DFT results

## pseudobrookite-type MgTi2O5
DFT (PBE) results
a-axis length: 3.747 Å
unit-cell parameter b: 9.802 Å
c lattice constant: 10.11 Å
theoretical density: 3.579 g/cc
average nearest-neighbor distance ⟨dNN⟩: 1.896 Å
shortest nearest-neighbor distance: 1.808 Å
observed: a = 3.745, b = 9.728, c = 9.99 Å (diffraction, on the paper's own axes), density 3.66 g/cm³ (theoretical full density)

## ZrFePdSi2 (#119)
DFT (PBE) results
a-axis length: 3.860 Å
c lattice constant: 9.967 Å
theoretical density: 6.927 g/cc
average nearest-neighbor distance ⟨dNN⟩: 2.461 Å
shortest nearest-neighbor distance: 2.326 Å

## LaYAl2O6 (#155), Sc substituting for Y (Sc(Y)), 1 in every 4 substituted
DFT (PBE) results
a-axis length: 5.348 Å
c lattice constant: 13.00 Å
avg. dopant–NN distance (3 neighbors): 2.143 Å
atomic volume change ΔΩ/Ω0: -0.553 %

## WMo3Se7Te (P1)
PBE+D3(BJ) results
a-axis length: 3.305 Å
unit-cell parameter b: 5.722 Å
c lattice constant: 13.32 Å

## Pt3TeSe5 (#157), Fe substituting for Pt (Fe(Pt)), 1 in every 9 substituted
rev-vdW-DF2 results
a-axis length: 6.589 Å
c lattice constant: 5.038 Å
avg. dopant–NN distance (6 neighbors): 2.430 Å
atomic volume change ΔΩ/Ω0: -1.550 %

## Ta2WMoSe8 (#25)
PBE+D3(BJ) results
a-axis length: 3.352 Å
unit-cell parameter b: 12.63 Å
c lattice constant: 5.814 Å

## trigonal Te (P3221), As substituting for Te, under +1% of biaxial strain in the (0001) plane, 1 in 27
PBE+D3(BJ) results
a-axis length: 4.353 Å

## Cd3SSe2 (P-3m1)
DFT (PBEsol) results
a-axis length: 3.928 Å
c lattice constant: 9.648 Å

## In2GaAlSb4 (#1), Hg substituting for Ga (Hg(Ga)), 1 in every 4 substituted
r2SCAN meta-GGA results
a-axis length: 4.497 Å
unit-cell parameter b: 7.786 Å
c lattice constant: 7.823 Å
avg. dopant–NN distance (4 neighbors): 2.788 Å
atomic volume change ΔΩ/Ω0: 0.870 %

## K3LiGe4 (#62), Sr substituting for K (Sr(K)) (16-fold site), 1 in every 12 substituted
DFT (PBEsol) results
a-axis length: 7.554 Å
unit-cell parameter b: 9.756 Å
c lattice constant: 12.31 Å
avg. dopant–NN distance (16 neighbors): 3.807 Å
atomic volume change ΔΩ/Ω0: -1.116 %

## CdZnSe2 (#160)
r2SCAN meta-GGA results
a-axis length: 4.159 Å
c lattice constant: 20.61 Å

## SnGeS4, 2D slab
DFT (PBEsol) results
a-axis length: 3.519 Å
unit-cell parameter b: 6.114 Å
average nearest-neighbor distance ⟨dNN⟩: 2.446 Å
z_max − z_min of the atomic positions: 2.901 Å
average distance d_avg from S to the 3 nearest atoms: 2.489 Å

## Ga2BiSe4 (P4/nnc), Al substituting for Ga (site 1 of 2), 1 in 8
r2SCAN meta-GGA results
a-axis length: 7.877 Å
c lattice constant: 12.61 Å
avg. dopant–NN distance (4 neighbors): 2.411 Å
atomic volume change ΔΩ/Ω0: -0.103 %

## cuprite Cu2O, Cl substituting for O (Cl(O)), 1 in every 8 substituted
DFT (PBE) results
a-axis length: 4.404 Å
avg. dopant–NN distance (4 neighbors): 2.218 Å
atomic volume change ΔΩ/Ω0: 7.557 %

## In2GaAlO6 (P-6m2), Sn substituting for In, 1 in 6
DFT (PBEsol) results
a-axis length: 3.296 Å
c lattice constant: 12.11 Å
avg. dopant–NN distance (6 neighbors): 2.118 Å
atomic volume change ΔΩ/Ω0: 1.199 %

## rhombohedral CrCl3
r²SCAN+rVV10 results
a-axis length: 5.950 Å
c lattice constant: 17.15 Å
theoretical density: 3.000 g/cc
average nearest-neighbor distance ⟨dNN⟩: 2.343 Å
mean interlayer d-spacing: 5.717 Å
observed: a = 5.942, c = 17.333 Å (BiI3 type, 225 K); CrCl3 (hexagonal): density 2.87 g/cm³ (298 K)

## HfNbSeSTe2, 2D slab
DFT (PBEsol) results
a-axis length: 7.180 Å
unit-cell parameter b: 12.48 Å
z_max − z_min of the atomic positions: 3.836 Å

## PtNiSi2 (#31), Fe substituting for Pt (Fe(Pt)), 12.5% Fe-doped
DFT (PBE) results
a-axis length: 3.471 Å
unit-cell parameter b: 5.370 Å
c lattice constant: 5.854 Å
avg. dopant–NN distance (10 neighbors): 2.510 Å
atomic volume change ΔΩ/Ω0: -1.771 %

## Co (Fm-3m), Au substituting for Co, 1 in 27
DFT (PBE) results
a-axis length: 3.547 Å
avg. dopant–NN distance (12 neighbors): 2.580 Å
atomic volume change ΔΩ/Ω0: 2.502 %

## Sr3Mg5AlSb6 (#157), intermediate defect pair
DFT (PBEsol) results
a-axis length: 8.164 Å
c lattice constant: 15.23 Å
closest separation of the Al atom pair: 4.714 Å

## TiNbW2S4Se4 (#187), Sb substituting for Se (Sb(Se)) (site 1 of 2), 6.25% Sb-doped
PBE+D3(BJ) results
a-axis length: 3.292 Å
c lattice constant: 24.38 Å
avg. dopant–NN distance (3 neighbors): 2.803 Å
atomic volume change ΔΩ/Ω0: -0.268 %

## Ga4AsSb3 (R3m), Si substituting for Ga (site 3 of 4), 6.25% Si
DFT (PBE) results
a-axis length: 4.329 Å
c lattice constant: 42.23 Å
avg. dopant–NN distance (4 neighbors): 2.655 Å
atomic volume change ΔΩ/Ω0: 0.412 %

## In4P2AsSb (#38)
r2SCAN meta-GGA results
a-axis length: 4.322 Å
unit-cell parameter b: 8.658 Å
c lattice constant: 12.27 Å

## Na4Fe3ZnAs4 (#25), Pb substituting for As (Pb(As)) (next to 3 Fe and 1 Zn), 25% Pb-doped
DFT (PBE) results
a-axis length: 3.955 Å
unit-cell parameter b: 8.039 Å
c lattice constant: 7.629 Å
avg. dopant–NN distance (4 neighbors): 2.774 Å
atomic volume change ΔΩ/Ω0: 6.384 %